With DFT-LDA, we obtain for tetragonal PtS (No. 131) a theoretical direct band gap of 0.339 eV. Measurements on PtS (P42/mmc) find an optical gap of 1.4 eV (at an unstated temperature, by diffuse reflectance).

Calculations on tetragonal Hf₂N₃Ti (No. 139) with GGA-PBEsol yield an atomic volume of 10.8 Å³/atom.

Calculations on t-O₂Zr (at 10 GPa) with GGA-PBEsol yield an atomic volume of 10.6 Å³/atom. Measurements on O2Zr (P42/nmc) at ambient pressure find a volume of 11.16 Å³/atom (diffraction).

Calculations on monoclinic AlInSe₂ (No. 9) with DFT-LDA yield a theoretical direct band gap of 0.636 eV.

With HSE, we obtain for Rh3NiGa2 (Cmmm) a theoretical band-gap energy of 0.00 eV.

With rSCAN, we obtain for hexagonal Au₂Ga₂HfLa (No. 187) a theoretical band-gap energy of 0.00 eV.

With r²SCAN, we obtain for SnHf3O8 (Immm) an atomic volume of 12.5 Å³/atom.

Calculations on RbNaMgO2 (C2/c) (-1.5% biaxial strain in the (001) plane) with GW (G0W0@HSE06) yield a theoretical direct band gap of 5.559 eV.

Calculations on triclinic Bi₂O₈Sb₄Te (No. 2) with HSE yield an atomic volume of 23.0 Å³/atom.

Calculations on tetragonal Pb₅S₂Se₃ (No. 139) with r2SCAN+rVV10+SOC yield an atomic volume of 27.7 Å³/atom.

With HSE, we obtain for orthorhombic Al₄AsP₂Sb (No. 38) (+1.5% biaxial strain in the (001) plane) a theoretical band-gap energy of 1.26 eV.

Calculations on trigonal Cl₆Mo (No. 162) (at 1 GPa) with PET-OMAD-S+D3(BJ) (machine-learned potential) (remark: without LO-TO splitting) yield a highest Γ-point phonon frequency of 396 1/cm.

With MACE-MPA-0 (machine-learned potential), we obtain for trigonal MoN₂Sc₃Sn₂ (No. 156) (remark: without LO-TO splitting) a highest Γ-point phonon frequency of 430 1/cm.

With rVV10, we obtain for triclinic AsS₄Sc (No. 2) a formation enthalpy of -0.87 eV atom⁻¹.

With GGA-PBEsol, we obtain for TiAgAl5 (P4/mmm) a formation enthalpy of -0.14 eV atom⁻¹.

Calculations on Pb3Bi2Se6 (R-3m) with rev-vdW-DF2 yield a m_h* (harmonic average over directions) of 0.157 m₀, an arithmetic mean of the Voigt and Reuss shear moduli of 24.74 GPa, a Young's modulus E in the Hill approximation of 61.83 GPa, an elastic stiffness constant C11 of 81.45 GPa and an elastic stiffness constant C12 of 22.61 GPa.